{"compound": "wurtzite indium phosphide", "method": "PET-OMAD-S (machine-learned potential)", "remark": "without LO-TO splitting", "highest zone-center phonon [cm-1]": 321, "experiment": "InP (F-43m): highest zone-centre phonon = 304 cm⁻¹ (at room temperature, by Raman scattering, on a single crystal)"}
{"compound": "Na2TaNbN4", "space_group": "C2/m, #12", "method": "PET-OMat-S (machine-learned potential)", "volume [Å³/atom]": 12.2}
{"compound": "Sr2ZrTiO6", "space_group": "I4/m", "system": "+3% biaxial strain in the (110) plane, other dimensions held", "method": "PBE", "remark": "doubtful: the result may have an error that comes from the set-up or the analysis", "electron effective mass [m_e]": 0.80}
{"compound": "Ag2CdGeSe4", "space_group": "Fmm2", "method": "PBEsol", "volume [Å³/atom]": 25.7}